GeBi4Te7 (P-3m1), +3.6% uniaxial strain along [11-20] by GFN1-xTB (tight binding) => E_strained − E_unstrained 3.982 meV/atom, uniaxial stress (tension positive) 1.252 GPa
Sc3Al2N5 (R-3m), -1% biaxial strain in the (11-20) plane by PBE => volume 10.2 Å³ per atom
rock salt LaS, +1% isotropic strain within the (001) plane by PBE => volume 25.8 Å³ per atom [experiment: unstrained LaS (Fm-3m): volume 24.24 Å³/atom (diffraction)]
SrReH9 (#194) by PBE => compression modulus 37 GPa
ordered Ba0.5Sr0.5Zr0.5Ti0.5O3 (#131) by PBEsol => formation energy -3.29 eV/atom
CsCoCl3 (#194) by PBE => electronic density of states near the Fermi level (within about 0.2 eV) 0.755 states/eV per atom, spin polarization around the Fermi energy -99.91 %
Hf3Nb3C2N4 (#12) by AM05 (remark: doubtful: it includes the strain energy of another functional's geometry) => formation energy -1.43 eV/atom
ordered CoNiSi0.75Ge0.25 (#6) by GFN1-xTB (tight binding) => volume 11.3 Å³ per atom
SnSi11 (C222), at 12 GPa by r2SCAN => a 2.606 Å, lattice constant b 6.691 Å, length of lattice vector c 20.38 Å, density 3.996 g/cm^3, mean nearest-neighbour distance 2.429 Å, shortest Sn nearest-neighbour distance 2.606 Å
K2SeBr6 (#225), (001) in-plane biaxial strain of +1%, no out-of-plane cell relaxation by PBEsol => E_strained − E_unstrained 0.511 meV/atom, mean biaxial stress (tension positive) 0.313 GPa
WS3 (#129) by SevenNet-l3i5 (machine-learned potential) (remark: doubtful: it includes the strain energy of another functional's geometry) => formation energy 0.00 eV/atom
Pb7S4Se3 (R-3m), R-3m order with 29% unlike pairs by AM05 => formation energy -0.52 eV/atom